Calculated properties

Within r2SCAN, the As_Se defect in a sheet of GaSe (1 in 18) (remark: doubtful: it includes the strain energy of another functional's geometry) is found to have a substitution energy of 1.77 eV.
Within PBEsol, TiVO4 (space group Cmmm) is found to have an E_form of -2.77 eV atom⁻¹.
The (010) surface of WP2 (space group Cmc21) (11.1 Å film) was studied in PET-OMAD-S (machine-learned potential), where its surface energy per unit area equals 1.45 J/m^2.
Si3GeN4O2 (space group P1, No. 1) was studied in PBE, where its crystallographic density D_x equals 3.215 g/cm3, its mean distance to the closest neighbouring atom equals 1.692 Å, its lattice parameter along the a axis equals 4.963 Å, its b-axis length equals 5.333 Å, its c-axis lattice parameter equals 5.345 Å and its mean Si–neighbor distance (4 nearest neighbors) equals 1.716 Å.
Within PBEsol, CuHfTiSb3 (space group Pmm2, No. 25) is found to have a near-Fermi-level density of states (DOS, window half-width ≈ 0.4 eV) of 0.623 states/eV per atom.
The Bi_Te defect in Hg5S4Te (space group I-4m2, No. 119) (1 in 5) was studied in LDA (remark: doubtful: it includes the strain energy of another functional's geometry), where its substitution energy equals 1.11 eV.
Within LDA, the (010) surface of Nb2O5 (space group Pmmn, No. 59) (6.4 Å film) is found to have an ionization energy of 6.02 eV. In the lab, Nb2O5 (phase not stated) shows an ionisation energy of 7.79 eV.
Within PBEsol, Ba2BiNbO6 (space group I4/m, No. 87) is found to have an electron effective mass m* of 0.56 m0.
The (0001) surface of alpha-quartz GeO2 (space group P3_121, No. 152) (7.6 Å film) was studied in PBE (remark: doubtful: it includes the strain energy of another functional's geometry), where its surface energy per unit area equals 0.85 J/m^2.
The Te_Sb (q = 0) defect in a sheet of BiSbTe3 (20-atom cell) was studied in HSEsol (remark: doubtful: a missing or small moment may come from starting with too little spin, or none), where its calculated widest band gap in the vicinity of the Fermi level equals 0.233 eV, its calculated E_gap (HOMO-LUMO) equals 0.000 eV, its M_tot per cell equals 0.000 μB and its largest local spin magnetic moment μ_spin equals 0.000 μB.
Within PBEsol, Ta2Co (space group I4/mcm) is found to have a volume of 15.0 Å³ per atom. Experiment gives it a volume of 15.49 Å³/atom (diffraction).
Within PET-OMAD-S (machine-learned potential), the V_Zr (q = 0) defect (site 1 of 4) in HfZr4C2N3 (space group Cm, No. 8) (30-atom cell, from the pure elements) is found to have a formation energy E_f of 5.82 eV.
Within PBEsol, a (010) slab of Ni4GeSi (about 10 Å thick (on the ordered crystal's own axes), with Pt for the outermost Ge) is found to have a mean distance to the closest neighbouring atom of 2.308 Å, a thickness between the outermost atoms of 9.241 Å and a nearest-neighbour separation between a substitutional atom and the host film of 2.455 Å.
Within HSE06@PBE, the (010) surface of AlBN2 (space group Cm, No. 8) (6.8 Å film) is found to have a calculated minimum direct energy gap of 3.070 eV.
The (110) surface of Pt2Pd4GeSi2 (space group Amm2, No. 38) (6.9 Å film) was studied in PBEsol, where its near-Fermi-level density of states (DOS, window half-width ≈ 0.2 eV) equals 0.317 states/eV per atom.
The Pt_Ni (q = 0) defect (site 4 of 5) in IrPt2Ni5Si8 (space group Pm, No. 6) (32-atom cell) was studied in PBEsol, where its near-Fermi-level density of states (DOS, window half-width ≈ 0.4 eV) equals 0.251 states/eV per atom.
The (100) surface of In4GaP5 (space group Imm2, No. 44) (4.1 Å film) was studied in optB88-vdW (remark: doubtful: it includes the strain energy of another functional's geometry), where its surface energy per unit area equals 0.67 J/m^2.
The (100) surface of In3GaTe2Se2 (space group C2, No. 5) (4.1 Å film) was studied in LDA, where its calculated E_g equals 1.30 eV.
Within PBEsol, the Se_Te (q = 0) defect in a sheet of Ga2TeSe (36-atom cell) (remark: doubtful) is found to have a CBM depth below vacuum of 4.46 eV.
Within r2SCAN, the P_S defect in Zr2N2S (space group P6_3/mmc, No. 194) (1 in 8) is found to have a calculated widest band gap in the vicinity of the Fermi level of 0.840 eV and a calculated E_gap (HOMO-LUMO) of 0.000 eV. In experiments on Zr2N2S (P63/mmc), the optical gap is 2.9 eV (film, nanostructure, 99 nm, ellipsometry).
The Zn_Ga defect in Ga2S2Te (space group I4_1md, No. 109) (1 in 12) was studied in PBEsol, where its M_tot per cell equals 0.927 μB and its largest local spin magnetic moment μ_spin equals 0.168 μB.
Within PBE, the Ge_Ga defect in InGaO3 (space group P6_3/mmc, No. 194) (25% Ge) is found to have a lattice parameter along the a axis of 3.395 Å, a c-axis lattice parameter of 12.24 Å, an average distance from the impurity site to the 5 nearest atoms of 1.973 Å and a relative change in volume per atom of 1.719 %.
A sheet of beta-GaS (space group P63/mmc) (1 layer) was studied in LDA, where its CBM depth below vacuum equals 4.04 eV.
The C_N defect (3-fold site) in InAl2N3 (space group Cmc2_1, No. 36) (16.7% C) was studied in RPBE, where its M_tot per cell equals 1 μB and its largest local spin magnetic moment μ_spin equals 0.529 μB.
Within MEAM (force field), PdNi3 (space group Pmmm, No. 47) (remark: without LO-TO splitting) is found to have a highest-frequency Γ mode without LO–TO splitting of 285 cm⁻¹.
Within r2SCAN, the Mg_In defect (next to 4 P) in In2Al3P4As (space group R3m, No. 160) (1 in 8) is found to have a calculated widest band gap in the vicinity of the Fermi level of 1.632 eV and a calculated E_gap (HOMO-LUMO) of 0.000 eV.
The (110) surface of MoGeSi (space group I4mm) (11.6 Å film) was studied in r2SCAN, where its workfunction equals 4.18 eV.
rock-salt HfN (space group Fm-3m) was studied in PBEsol, where its near-Fermi-level density of states (DOS, window half-width ≈ 0.2 eV) equals 0.301 states/eV per atom and its Fermi velocity averaged over the Fermi surface equals 10.95 10⁵ m/s.
Within PBE, the B_C defect (next to 2 Hf and 4 Ta) in Hf3Ta2C5 (space group Immm, No. 71) (10% B) is found to have a near-Fermi-level density of states (DOS, window half-width ≈ 0.4 eV) of 0.228 states/eV per atom.
Within PW91, the V_Sn (q = 0) defect in SnPb2CGe2 (space group P3m1, No. 156) (24-atom cell) is found to have a near-Fermi-level density of states (DOS, window half-width ≈ 0.4 eV) of 0.366 states/eV per atom.
The B_C defect (next to 3 Ta and 3 Ti) in Ta2TiC3 (space group P-3m1, No. 164) (1 in 12) was studied in PBE, where its lattice parameter along the a axis equals 3.148 Å, its c-axis lattice parameter equals 7.684 Å, its average distance from the impurity site to the 6 nearest atoms equals 2.235 Å and its relative change in volume per atom equals 0.739 %.
The (110) surface of RuRhAgAl (space group F-43m) (6.6 Å film) was studied in r2SCAN, where its near-Fermi-level density of states (DOS, window half-width ≈ 0.2 eV) equals 1.129 states/eV per atom.